Formula; Symmetry; Case; measured; Functional; Remark; Result
B2NSb; -; free-standing 2D crystal, biaxial in-plane strain ε = +1.5%; -; DFT (PBEsol); -; lowest optical-branch frequency at the BZ center (negative for an imaginary mode) 129.2 cm^-1
Hf4ZrS6Se4; P3m1; at 1 GPa; -; HSE06+D3; -; calculated band gap 1.2 eV
SnNi4S4; I-42m, #121; -; -; TASK; -; DOS within ~0.2 eV of E_F 0.703 states/eV per atom
Mg2PbHg4Se7; R3m; -; -; DFT (LDA); doubtful: it includes the strain energy of another functional's geometry; formation enthalpy -0.5 eV/atom
Cd3Zn3S2Se4; P3m1, #156; -; -; hybrid DFT (HSE06); -; formation enthalpy -0.8 eV/atom
NbRhCo4; F-43m, #216; ++−− spin pattern; -; DFT (r2SCAN); -; net magnetization 0.0 μB/atom
C12H10CuN12; P-1, #2; +1.5% equibiaxial strain in (001); -; rVV10; doubtful; harmonic average of the effective mass of holes over crystal directions 3.601 m0
UIrSb; F-43m, #216; -; -; BEEF-vdW; -; net magnetization 0.7 μB/atom
Hg8Ge; I4/mmm, #139; -; -; PET-MAD-S 1.6 (machine-learned potential); without LO-TO splitting; highest optical phonon frequency at Γ 72 cm^-1
In5N2Sb3; Imm2, #44; at 2 gigapascals; -; v2-sregTM; -; DOS within ~0.2 eV of E_F 0.261 states/eV per atom
C10H6S2; P-1, #2; -; volume 11.80 Å³/atom (298 K, diffraction); r2SCAN+D3(BJ)-ATM; -; V/N 11 Å^3/atom
tin disulfide; P4_2/nmc, #137; -; -; DFT (LDA); -; "isotropic shear modulus μ (Hill approximation) 17.39 GPa; aggregate Young's modulus Y (VRH) 45.13 GPa; elastic tensor component C11 111.9 GPa; elastic tensor component C12 10.56 GPa; elastic tensor component C13 24.90 GPa"
C14H8S6; P2_1/c, #14; at 3 gigapascals; C14H8S6 (P21/c) at ambient pressure: volume 13.42 Å³/atom (298 K, diffraction); r2SCAN+D4; -; V/N 11 Å^3/atom
ZnHg4Se2Te3; I-4m2; -; -; Stillinger-Weber (force field); without LO-TO splitting; highest optical phonon frequency at Γ 261 cm^-1
RuFe2ZnC; P4/mmm, #123; ε_[001] = +1.2%, uniaxial; -; DFT (r2SCAN); -; "DOS within ~0.2 eV of E_F 0.662 states/eV per atom; electron spin polarization in an energy window around E_F -41.82 %; maximum spin magnetic moment on a single atom 2.373 μ_B"
Co2PtNiSi4; Amm2; -; -; DFT (PBEsol); -; V/N 12 Å^3/atom